DFT results

[HSE06+D3] ordered BCl0.5Br2.5 (space group Pm, monoclinic), under 8 GPa pressure: lattice constant a = 5.775 Å, unit-cell edge length b = 5.858 Å, lattice parameter c = 5.798 Å, ρ_calc = 4.452 g cm⁻³, mean NN distance = 1.832 Å, shortest center-to-vertex distance in the Cl coordination polyhedron = 1.716 Å
[GGA-PBEsol] Rb2ZnCl4 (space group I4/mmm): effective mass of electrons = 0.51 m₀
[GGA-PBEsol] TiTlAuAg2Se4 (space group P-42m, tetragonal): static k value = 10.4
[r²SCAN] stannite copper zinc germanium sulfide: ρ_calc = 4.408 g cm⁻³, mean NN distance = 2.274 Å, lattice constant a = 5.281 Å, lattice parameter c = 10.63 Å, average nearest-neighbor distance around S (CN = 4) = 2.292 Å; vs measured: density 4.354 g/cm³ (stannite, 300 K, X-ray), a = 5.34 Å
[LDA] VNi5 (space group C2/m) (remark: doubtful: it includes the strain energy of another functional's geometry): formation energy from the elements = -0.18 eV atom⁻¹
[GGA-PBEsol] barium platinate (space group Cmcm, orthorhombic): formation energy from the elements = -1.52 eV atom⁻¹
[BLYP] ZnAu4La (space group F-43m, cubic) (remark: doubtful: it includes the strain energy of another functional's geometry): formation energy from the elements = -0.42 eV atom⁻¹
[PBEsol+D3] Ag3Rb3Sb2 (space group R-3m, rhombohedral) (remark: doubtful): effective mass of electrons = 0.33 m₀
[GGA-PBEsol] PbNiIrCd (space group F-43m, cubic): formation energy from the elements = 0.29 eV atom⁻¹
[HSE] Ta2ScLaO8 (space group C2, monoclinic): atomic volume = 12.4 Å^3/atom
[GGA-PBEsol] Al4InP4As (space group R3m, rhombohedral): hole effective mass (harmonic mean over directions) = 0.331 m₀, shear modulus (VRH average) = 41.12 GPa, E_Hill = 105.2 GPa, C11 = 141.9 GPa, C12 = 51.95 GPa
[DD-r²SCANH] GaCdAsSe (space group R3m, rhombohedral): calculated minimum vertical band gap = 1.073 eV
[MACE-MPA-0 (machine-learned potential)] AlNaS2 (space group I-4m2, tetragonal): atomic volume = 20.6 Å^3/atom
[LDA+U] GaAl2Cu3S6 (space group C2/m, monoclinic) (remark: doubtful): effective mass of electrons = 0.37 m₀
[vdW-DF2] AlB2-type HfB2 (space group P6/mmm): DOS within ~0.4 eV of E_F = 0.106 states/eV per atom
[r²SCAN+SOC] L12-ordered NiPt3: max. atomic spin moment m_s = 0.971 μ_B, maximum absolute m_orb over all atomic sites = 0.079 μ_B
[r²SCAN] PbGe2STe2 (space group Cm, monoclinic): atomic volume = 28.0 Å^3/atom
[r²SCAN] Al7As4Sb3 (space group R3m, rhombohedral): atomic volume = 25.6 Å^3/atom
[GGA-PBEsol] Pd2NiRu5 (space group I4/mmm): formation energy from the elements = 0.21 eV atom⁻¹
[HSE] B2CSe (space group I-42d, tetragonal): calculated band gap = 1.57 eV
[GGA-PBEsol] SrCaO4 (space group C2), -1.5% biaxial strain in the (001) plane (remark: without LO-TO splitting): maximum zone-center phonon frequency (no LO-TO splitting) = 898 cm-1
[r²SCAN] Mo5Ta (space group P-3m1, trigonal): basal-plane ρ_e-ph at 300 K = 5.043 micro-ohm cm, c-axis resistivity due to electron-phonon scattering at 300 K = 4.880 micro-ohm cm, electron-phonon coupling constant λ = 0.290, electron mean free path λ (300 K) = 16.70 nm
[GGA-PBEsol] Te3SeO12 (space group P2, monoclinic) (remark: doubtful): one-third of the trace of the high-frequency dielectric tensor = 4.490, long-wavelength refractive index n_∞ averaged over polarisation directions = 2.119
[GGA-PBEsol] InCuGeS4 (space group I-4, tetragonal) (remark: doubtful): one-third of the trace of the high-frequency dielectric tensor = 7.889, directionally averaged lattice thermal conductivity κ_L at 300 K = 7.156 W/mK, phonon thermal conductivity perpendicular to the c-axis at 300 K = 6.181 W/mK, c-axis phonon thermal conductivity κ_ph at T = 300 K = 9.104 W/mK, directionally averaged lattice thermal conductivity at 300 K without isotope scattering = 7.237 W/mK, long-wavelength refractive index n_∞ averaged over polarisation directions = 2.809